{"compound": "Co3ZnN", "space_group": "Pm-3m", "method": "r2SCAN", "logarithmic volume derivative of the magnetic moment": 0.95, "bulk modulus (K) [GPa]": 221}
{"compound": "Na2Nb2SeS3", "space_group": "P3m1", "method": "HSE06", "calculated Eg (direct) [eV]": 1.39, "calculated E_gap with SO coupling [eV]": 1.07}
{"compound": "orthorhombic Tl₄PbI₆", "space_group": "Pbam, orthorhombic", "method": "r2SCAN+rVV10 shifted to the HSE06 gap", "direct absorption onset at α = 1 μm⁻¹ [eV]": 3.03, "calculated excess of the optical onset over the energy gap [eV]": 0.22, "direct absorption onset at α = 10 μm⁻¹ [eV]": 3.40, "direct absorption coefficient at 589 nm [per μm]": 0.00, "photovoltaic efficiency limit of a 0.5 μm film from direct optical transitions [%]": 4.1}
{"compound": "BiMoO4", "space_group": "Pnc2", "method": "HSE06", "highest Mo on-site moment magnitude within atom-centered spheres [μ_B]": 0.45}
{"compound": "Fe2BeP", "space_group": "Fm-3m", "method": "r2SCAN", "ε1 at 633 nm": 12, "ε″(633 nm)": 17}
{"compound": "CuMnSb2Se5", "space_group": "Cmc21", "method": "r2SCAN+rVV10", "magnetic moment per atom [Bohr magnetons per atom]": 0.45}
{"compound": "cubic Zr₄MoPt", "space_group": "F4̄3m, cubic", "method": "r2SCAN", "V/N [Å³ per atom]": 21.3}
{"compound": "Mn2SnV3(PO4)6", "space_group": "P1", "method": "r2SCAN+U", "elastic tensor component C44 [GPa]": 62.7, "elastic tensor component C55 [GPa]": 56.6, "elastic tensor component C66 [GPa]": 60.2, "elastic tensor component C14 [GPa]": 0.6, "elastic tensor component C15 [GPa]": -1.2, "elastic tensor component C16 [GPa]": 1.9}
{"compound": "Ca2LaPt", "space_group": "Cmcm", "method": "r2SCAN", "DOS at the Fermi level (SOC included) [per eV per atom]": 0.95, "cohesive energy including spin-orbit coupling [eV atom⁻¹]": 3.91}
{"compound": "monoclinic Na₂Mn(NH₂)₄", "space_group": "P2₁/c, monoclinic", "method": "r2SCAN", "me* (4° from c*) [m_0]": 0.42, "effective electron mass in the b direction [m_0]": 0.45, "effective electron mass at 4° to the a direction [m_0]": 0.51}
{"compound": "Te2Br", "space_group": "Pnma", "measured": "volume = 31.98 Å³/atom (diffraction)", "method": "r2SCAN+rVV10", "V/N [Å³ per atom]": 33.4}
{"compound": "rhombohedral Li₂BiIO₆", "space_group": "R3̄, rhombohedral", "method": "r2SCAN", "E(VB) − E(VB−1) [eV]": 0.77}